First-principles data

| compound | space group | case | functional | remark | result | observed |
|---|---|---|---|---|---|---|
| rhombohedral GeSb2Te4 | R-3m, #166 | - | r²SCAN+rVV10 | - | V/N 29 Å3/atom | - |
| orthorhombic Li2SiO3 | Cmc21, #36 | (001) in-plane biaxial strain of -2.4% | DFT (LDA) | - | directionally averaged hole effective mass (harmonic mean) 2.604 m0 | - |
| AlSb | F-43m | +1.5% biaxial strain in the (111) plane | DFT-PBEsol | - | energy relative to the unstrained structure 4.547 meV/atom; average in-plane normal stress (+ tensile, − compressive) 1.652 GPa | - |
| cubic HgSO4 | F-43m, #216 | - | DFT-PBE | - | V/N 26 Å3/atom | HgSO4 (Pmn21): volume 12.59 Å³/atom (diffraction) |
| cubic PbHfO3 | - | - | DFT-PBE | - | bulk elastic modulus 164 GPa | PbHfO3 (orthorhombic perovskite, Pbam): bulk modulus 142 GPa |
| tetragonal PtPdGa2 | P4/mmm, #123 | - | DFT-PBE | - | V/N 15 Å3/atom | - |
| monoclinic ordered Mg0.75Hg0.25F2 | C2/m, #12 | - | WC | - | V/N 12 Å3/atom | - |
| GaAs | - | - | PBE+D3 | - | V/N 24 Å3/atom | volume 22.59 Å³/atom (diffraction) |
| rhombohedral PbSnO3 | R3c, #161 | - | DFT-PBEsol | - | enthalpy of formation -1.5 eV atom⁻¹ | - |
| tetragonal Ce3ZrO8 | P4/mmm, #123 | - | DFT-PBEsol | - | stiffness matrix element C33 395.8 GPa; stiffness matrix element C44 55.16 GPa; Poisson's ratio (Voigt–Reuss–Hill average) 0.321; longitudinal wave velocity of the polycrystalline aggregate 6.708 km/s; shear sound speed (polycrystalline) 3.444 km/s; θ_D^el 494.6 K | - |
| monoclinic MgSc6HfO12 | C2, #5 | (001) in-plane biaxial strain of -0.5% | DFT-PBE | - | longest Mg bond length in the first coordination shell 2.368 Å; out-of-plane strain normal to (001) 0.686 % | - |
| Bi2RuFeO6 | R3 | -1% biaxial strain in the (0001) plane | DFT-PBEsol | - | a-axis lattice constant 5.562 Å; unit-cell parameter c 13.54 Å; theoretical density 9.211 g/cc; avg. NN distance r_NN 2.061 Å; minimum first-shell coordination distance d_min of Fe 1.963 Å; longest Fe bond length in the first coordination shell 2.103 Å | - |
| cubic ordered Ba0.5Sr0.5Hf0.5Zr0.5O3 | F-43m, #216 | - | DFT-PBEsol | - | theoretical density 6.890 g/cc; avg. NN distance r_NN 2.239 Å; a-axis lattice constant 8.289 Å; avg. NN distance at the Zr site (6 neighbors) 2.080 Å | - |
| CdMg4O5 | I-4m2 | -2.4% biaxial strain in the (001) plane, other dimensions held | B3LYP | - | calculated lowest direct bandgap 3.885 eV | - |
| hexagonal WNbS3Te | P-6m2, #187 | - | PBE+D3(BJ) | - | V/N 19 Å3/atom | - |
| orthorhombic Al2SiO5 | Cmcm, #63 | - | DFT (r2SCAN) | - | calculated lowest direct bandgap 6.585 eV | Al2SiO5 (Pnma): band gap 9.1 eV (single crystal, XPS valence edge plus core-level electron energy loss onset) |
| WMo2VTe8 | Pm | -1.2% biaxial strain in the (001) plane | r²SCAN+rVV10 | - | V/N 25 Å3/atom | - |
| rhombohedral ordered Si0.5Ge0.5 | R3m, #160 | - | DFT-PBEsol | - | a-axis lattice constant 7.836 Å; unit-cell parameter c 9.603 Å; theoretical density 3.930 g/cc; avg. NN distance r_NN 2.382 Å; minimum first-shell coordination distance d_min of Si 2.366 Å; longest Si bond length in the first coordination shell 2.399 Å | - |
| cubic Ca2SnZrO6 | Fm-3m, #225 | at a pressure of 15 GPa | DFT-PBEsol | - | a-axis lattice constant 7.910 Å; theoretical density 5.181 g/cc; avg. NN distance r_NN 2.134 Å; minimum first-shell coordination distance d_min of Zr 1.990 Å; longest Zr bond length in the first coordination shell 1.990 Å; relative volume change -7.356 % | - |
| orthorhombic SrIrCd4 | Pmma, #51 | - | DFT-PBEsol | - | enthalpy of formation -0.2 eV atom⁻¹ | - |
| SrMn7O12 | Im-3 | - | PBE+U | - | enthalpy of formation -2.1 eV atom⁻¹ | - |
| rhombohedral InCu3O2 | R-3m, #166 | at a pressure of 5 GPa | LDA (VWN) | - | calculated bandgap 0.0 eV | - |
| ZrSnS3Se | P3m1 | +1.5% uniaxial strain along [1-100] | PBE+D3(BJ) | - | mean lateral strain ε_lat -0.343 % | - |
| TiWAl6 | P4/mmm | -2.4% biaxial strain in the (001) plane | PW91 | - | V/N 15 Å3/atom | - |
| Ru2Ge3 | P-4c2 | +0.75% biaxial strain in the (001) plane | DFT (LDA) | doubtful: the gap is so narrow that the bands may be inverted | CBM effective mass 2.06 m0 | - |
| A15 V3Si | Pm-3n | on the lattice of V3Ge | PET-OMAD-S (machine-learned potential) | without LO-TO splitting | highest phonon wavenumber at q = 0 (without LO–TO splitting) 329 cm^-1 | - |
| monoclinic ordered Sn0.75Ge0.25Se2 | P2/m, #10 | -1% uniaxial deformation along [100] | PBE+D3(BJ) | - | longest Ge bond length in the first coordination shell 2.632 Å; mean lateral strain ε_lat 0.324 % | - |
| rhombohedral ordered LiTa0.5Nb0.5O3 | R3, #146 | at a pressure of 6 GPa | DFT-PBE | - | directionally averaged hole effective mass (harmonic mean) 1.991 m0 | - |
| trigonal ordered HfS0.5SeTe0.5 | P3m1, #156 | ε_biax = +2.4% in the (0001) plane, all other strains zero | DFT-PBEsol | - | electronic density of states near the Fermi level (within about 0.2 eV) 0.162 states/eV per atom | - |
| tetragonal BaTiO3 | P4mm | +0.8% biaxial strain in the (100) plane | r²SCAN+D3(BJ) | - | lowest optical phonon frequency at Γ (imaginary shown as negative) -165.8 cm^-1 | - |
| trigonal VSnSe4 | P-3m1, #164 | (0001) in-plane biaxial strain of -1.2% | DFT (LDA) | - | calculated bandgap 0.0 eV | - |
| Ag3AlGa2S3Se3 | Cm | - | DFT (LDA) | doubtful: it includes the strain energy of another functional's geometry | enthalpy of formation -0.2 eV atom⁻¹ | - |